compound, space group, system, functional, remark, atomic volume [Å3/atom], observed
MgTlSbCl6, P312, -, rVV10+SOC, doubtful: it relaxed to a cell whose proportions differ from the given one's by over 8%, 29.7, -
ordered Mg0.6Zn0.4S0.8Te0.2, #1, -, DFT-PBEsol, -, 22.8, -
CdInGaSe2Te2, #5, -, r2SCAN+SOC, -, 31.5, -
Zn3Pb2SiP6, #5, -, DFT-r2SCAN, -, 22.1, -
Zr6Ti4AgAu, #139, -, EAM (force field), -, 20.5, -
zinc-blende HgSe, #216, (110)-plane biaxial strain: +1%, DFT-HSE06, -, 29.9, unstrained HgSe (F-43m): volume = 27.98 Å³/atom (diffraction)
orthorhombic SiS2, -, -, HSE06+D3, -, 26.1, volume = 24.96 Å³/atom (diffraction)
TiZrSnS6, #8, (001)-plane biaxial strain: -1.6%, MACE-MPA-0+D3(BJ) (machine-learned potential), -, 20.6, -